First-principles data

## MnNiF4 [#65]
PET-OMat-S (machine-learned potential) results
shear modulus (Hill average): 35.02 GPa
Young's modulus (Hill average): 93.45 GPa

## cubic perovskite cesium cadmium fluoride
PBEsol results
shear modulus (Hill average): 26.51 GPa
Young's modulus (Hill average): 69.88 GPa
elastic constant C11: 113.2 GPa
elastic constant C12: 39.42 GPa
elastic constant C44: 21.19 GPa
experiment: shear modulus = 28.04 GPa (cubic perovskite, 298 K, Hill average of single-crystal elastic constants, ultrasonic pulse), C11 = 107.8 GPa (elastic wave velocities), C12 = 40.5 GPa (elastic wave velocities), C44 = 25 GPa (elastic wave velocities)

## Sb2AlP3 [#164]
PET-OMat-S (machine-learned potential) results
shear modulus (Hill average): 42.71 GPa
Young's modulus (Hill average): 109.2 GPa
elastic constant C11: 135.8 GPa
elastic constant C12: 48.34 GPa
elastic constant C13: 61.15 GPa
elastic constant C33: 125.6 GPa

## HgCd3S3Se [#156]
Stillinger-Weber (force field) results
shear modulus (Hill average): 34.12 GPa
Young's modulus (Hill average): 86.23 GPa
elastic constant C11: 108.5 GPa
elastic constant C12: 38.85 GPa
elastic constant C13: 34.80 GPa
elastic constant C33: 113.1 GPa

## Zn4Ga2O7 [#194]
PBEsol results
shear modulus (Hill average): 48.86 GPa
Young's modulus (Hill average): 133.4 GPa
elastic constant C11: 230.9 GPa
elastic constant C12: 151.2 GPa
elastic constant C13: 109.4 GPa

## W2MoSi6 [#21]
PET-OMAD-S (machine-learned potential) results
shear modulus (Hill average): 134.9 GPa
Young's modulus (Hill average): 333.4 GPa
Poisson's ratio (Hill average): 0.236
longitudinal speed of sound in a polycrystal: 6.668 km/s
transverse speed of sound in a polycrystal: 3.919 km/s
elastic Debye temperature: 546.1 K

## ZnPbPAs [#156]
PBEsol results
shear modulus (Hill average): 24.33 GPa
Young's modulus (Hill average): 63.75 GPa
elastic constant C11: 101.8 GPa
elastic constant C12: 42.13 GPa
elastic constant C13: 25.72 GPa
elastic constant C33: 113.5 GPa

## SrRu2ZrO6 [#225]
SevenNet-0 (machine-learned potential) results
shear modulus (Hill average): 23.52 GPa
Young's modulus (Hill average): 67.92 GPa
elastic constant C11: 269.6 GPa
elastic constant C12: 168.0 GPa
elastic constant C44: 13.21 GPa

## HfTiN2 [#187]
PET-OMAD-S (machine-learned potential) results
shear modulus (Hill average): 149.6 GPa
Young's modulus (Hill average): 372.5 GPa
elastic constant C11: 469.1 GPa
elastic constant C12: 154.5 GPa
elastic constant C13: 105.1 GPa
elastic constant C33: 519.7 GPa

## TiMoIr3Co3 [#115]
MACE-MPA-0 (machine-learned potential) results
shear modulus (Hill average): 142.1 GPa
Young's modulus (Hill average): 362.6 GPa
elastic constant C11: 419.0 GPa
elastic constant C12: 194.5 GPa
elastic constant C13: 198.6 GPa
elastic constant C33: 401.5 GPa

## Y2AlN3 [#164], P = 10 GPa
r²SCAN results
shear modulus (Hill average): 118.5 GPa
Young's modulus (Hill average): 302.8 GPa
elastic constant C11: 373.8 GPa
elastic constant C12: 167.9 GPa
elastic constant C13: 129.9 GPa

## ScInN2 [#166]
PET-OMAD-S (machine-learned potential) results
shear modulus (Hill average): 102.8 GPa
Young's modulus (Hill average): 258.7 GPa
elastic constant C11: 353.4 GPa
elastic constant C12: 110.0 GPa
elastic constant C13: 87.66 GPa
elastic constant C33: 328.9 GPa

## CdZnO2 [P3m1]
PBEsol results
remark: doubtful
shear modulus (Hill average): 23.91 GPa
Young's modulus (Hill average): 67.18 GPa
elastic constant C11: 143.2 GPa
elastic constant C12: 94.03 GPa
elastic constant C13: 98.77 GPa
elastic constant C33: 203.1 GPa

## CdZn2S3 [#156]
Stillinger-Weber (force field) results
shear modulus (Hill average): 34.51 GPa
Young's modulus (Hill average): 90.77 GPa
elastic constant C11: 136.7 GPa
elastic constant C12: 56.37 GPa
elastic constant C13: 54.73 GPa
elastic constant C33: 131.9 GPa

## Th2Ag [#140]
PET-OMat-S (machine-learned potential) results
shear modulus (Hill average): 17.84 GPa
Young's modulus (Hill average): 49.38 GPa
elastic constant C11: 93.08 GPa
elastic constant C12: 74.26 GPa
elastic constant C13: 49.26 GPa
elastic constant C33: 106.6 GPa

## WMo3S8 [#44]
PET-OMat-S+D3(BJ) (machine-learned potential) results
shear modulus (Hill average): 36.78 GPa
Young's modulus (Hill average): 91.46 GPa
Poisson's ratio (Hill average): 0.243